At the r²SCAN+SOC level, InTe (Fm-3m) shows a volume of 30.3 Å³ per atom. Experiment gives InTe (Fm-3m) a volume of 29.22 Å³/atom (diffraction).